When TiGeO4 in No. 141 is calculated with DFT-PBEsol, the volume is 10.5 Å³/atom. We ran WC on MnLi2Br4 in No. 65 and found that its volume is 23.0 Å³/atom. When HgMgCd4Se4Te2 in No. 31 ((2+2) SL) is calculated with DFT-PBEsol, the volume is 29.9 Å³/atom. In the lab, GaFe3 (Pm-3m) shows a volume of 12.67 Å³/atom (diffraction). We ran PET-OMat-S (machine-learned potential) on D03 GaFe3 and found that its volume is 11.9 Å³/atom. Experimentally, InCuO2 (R-3m) has a volume of 13.60 Å³/atom (diffraction). We ran DFT-r2SCAN on 3R-InCuO2 and found that its volume is 13.7 Å³/atom. We ran DFT-HSE06 on RuGe in No. 221 and found that its volume is 13.5 Å³/atom. In experiments on InP (F-43m), the volume is 25.03 Å³/atom (diffraction). We ran DFT-PBEsol on rock-salt InP in Fm-3m and found that its volume is 20.3 Å³/atom. We ran PET-MAD-S 1.6 (machine-learned potential) on Hf3Zr3GeBi2 in No. 174 ((1+1) SL) and found that its volume is 22.6 Å³/atom.